With PBE, we obtain for PtZnO₂ in P4/nmm (remark: doubtful) a me* of 0.19 mₑ.

With PBE, we obtain for the (11-20) surface of CaAl₂Si₂ in P-3m1 (6.2 Å film) a density of states within about 0.2 eV of the Fermi energy of 0.278 states/eV per atom.

Calculations on AlNbO₄ in Cmc2₁ with SevenNet-l3i5 (machine-learned potential) yield a largest normal-mode wavenumber at the simulation cell's Brillouin-zone center of 922.7 1/cm.

Calculations on the (11-20) surface of CdZnTe₂ in R3m (6.8 Å film) with PW91 yield an electron affinity of 3.7 eV.

With r2SCAN, we obtain for the (110) surface of zinc-blende ZnS in F-43m (9.6 Å film) an electron affinity of 3.5 eV. Experimentally, it has an electron affinity of 3.8 eV ((110) face, photoemission ionisation energy minus band gap).

Calculations on Sn substituting for Al (9-fold site) in Ti6Ir7Al16 in Fm-3m (1 in 16) with PBE yield a cell length a of 12.23 Å, an average of the 9 shortest interatomic distances from the doping site of 2.753 Å and a volumetric strain based on volume per atom of 1.896 %.

With r2SCAN, we obtain for a neutral Se vacancy (6-fold site) in Ti3Se4 in P63/m (28-atom cell, Se-rich) (remark: doubtful: it includes the strain energy of another functional's geometry) a defect formation enthalpy ΔHf of 3.6 eV.

With r2SCAN, we obtain for the (110) surface of zinc-blende InP in F-43m (6.3 Å film) an ionization energy of 5.4 eV. In the lab, it shows an ionisation energy of 5.69 eV (zincblende, (110) face, 300 K, photoemission).

With r2SCAN+rVV10, we obtain for NbWSe4 in P-3m1 a density of states within about 0.4 eV of the Fermi energy of 0.381 states/eV per atom.

Calculations on CaBaHf2O6 in Amm2 with PBEsol yield a volume of 14 A^3/atom.

With r2SCAN, we obtain for vacancy-ordered double perovskite Rb₂SnCl₆ (remark: doubtful: it includes the strain energy of another functional's geometry) a ΔHf of -1.8 eV atom⁻¹. Experimentally, it has a formation enthalpy of -1.761 eV/atom (single crystal, 298 K).

With LDA, we obtain for SnSi₄CGe₄ in Imm2 (remark: doubtful: it includes the strain energy of another functional's geometry) a ΔHf of 0.3 eV atom⁻¹.

With rev-vdW-DF2, we obtain for a Zn atom occupying a Sb lattice site (site 2 of 2) in GeSb₂Se₂Te₂ in R3m (1 in 8) a cell length a of 4.118 Å, a unit-cell parameter c of 40.20 Å, an average of the 6 shortest interatomic distances from the doping site of 3.004 Å and a volumetric strain based on volume per atom of -1.301 %.

With PBEsol, we obtain for a Co atom occupying a Li lattice site in LiBaF₃ in Pm-3m (1 in 8) (remark: doubtful) a calculated energy gap between occupied and unoccupied states of 0.719 eV.

Calculations on the (110) surface of rock-salt SnSe in Fm-3m (6.3 Å film) with LAK (remark: doubtful: it includes the strain energy of another functional's geometry) yield a surface energy per unit area of 0.4 J m-2.

Calculations on a neutral O interstitial in stishovite (SiO₂) (24-atom cell, Si-rich) with SevenNet-l3i5 (machine-learned potential) yield a defect formation enthalpy ΔHf of 8.1 eV.

With SevenNet-0 (machine-learned potential), we obtain for neutral As on the Sb site in In₄PAs₂Sb in P3m1 (32-atom cell, from the pure elements) a defect formation enthalpy ΔHf of -0.3 eV.

Calculations on the (001) surface of W2C in Pbcn (10.4 Å film) with PBEsol yield a mean nearest-neighbor separation of 2.080 Å, a film thickness t from the outermost nuclear positions of 8.941 Å and a shortest interatomic distance of 2.057 Å.

With PBEsol, we obtain for TiVO₄ in I-4m2 a magnetic moment per atom of 0.2 μB per atom.

With LDA, we obtain for alpha-MoO₃ a hole conductivity effective mass (directional harmonic mean) of 1.620 mₑ.

Calculations on a sheet of TaMoS₄ in C2/m (2 layers) with LDA yield a density of states within about 0.2 eV of the Fermi energy of 0.453 states/eV per atom.

Calculations on a neutral H interstitial defect in TiMoCo₆ in P-6m2 (24-atom cell, from the pure elements) with AM05 (remark: doubtful: it includes the strain energy of another functional's geometry) yield a defect formation enthalpy ΔHf of -0.1 eV.

Calculations on an O atom occupying a N lattice site (site 1 of 2) in Hf₄CN₃ in R-3m (1 in 12) with PBEsol yield a density of states within about 0.4 eV of the Fermi energy of 0.253 states/eV per atom.

With r2SCAN, we obtain for Hg substituting for Ga in AgGaTe2 in I-42d (12.5% Hg) a cell length a of 6.328 Å, a unit-cell parameter c of 12.36 Å, an average of the 4 shortest interatomic distances from the doping site of 2.812 Å and a volumetric strain based on volume per atom of 0.958 %.